Computed values

HSE gives RbInS2 [C2/c] (structure relaxed with r2SCAN+rVV10) a computed minimum direct band gap of 3.28 eV. optB86b-vdW predicts that Heusler Co2TiSn [Fm-3m] has a Co spin magnetic moment ms of 1.04 μB and a Ti spin magnetic moment ms of 0.02 μB. As measured, it has an ordered moment of 1.03 μB (for Co, Moment per Co).